Task: estimate the r2SCAN meta-GGA result for Hf3Mn2Pd (#123) ((110)-plane biaxial strain: -2%).
Answer: theoretical bandgap 0.00 eV

Task: estimate the HSE06 hybrid DFT result for Cd2ScBiO6 (R3).
Answer: theoretical bandgap 2.71 eV

Task: estimate the DFT-LDA result for Mg2InAl2 (#10).
Answer: theoretical bandgap 0.00 eV

Task: estimate the r²SCAN+SOC result for W10O29 (#10) ([001]–[010] shear strain: +1.2%).
Answer: theoretical bandgap 0.00 eV

Task: estimate the r²SCAN+rVV10 result for PdNi2InSb (#156).
Answer: theoretical bandgap 0.00 eV

Q: What does SOGGA11 give for ordered Hf0.75Ti0.25S0.5Se1.5 (#156)?
A: The theoretical bandgap is 0.22 eV.

Q: What does DFT (PBEsol) give for AlHfTi2N4 (P2/m) (on the lattice of ScHfTi2N4)?
A: The theoretical bandgap is 0.00 eV.

Task: estimate the SOGGA result for In7GaSb5As3 (P3m1).
Answer: theoretical bandgap 0.00 eV

Task: estimate the DSH+SOC result for C4H7I2NS2 (#9) (uniaxially strained by +2.4% along [010]).
Answer: theoretical bandgap 4.07 eV

Task: estimate the BEEF-vdW result for IrI3 (P-31m).
Answer: theoretical bandgap 1.22 eV
Experimentally, IrI3 (C2/m) has a band gap of 1.49 eV (powder, 295 K, diffuse reflectance).

Q: What does LAK give for K2SiBr6 (#87)?
A: The theoretical bandgap is 2.29 eV.

Q: What does M06-HF give for AgC2N3 (#62) (2 GPa)?
A: The theoretical bandgap is 10.40 eV.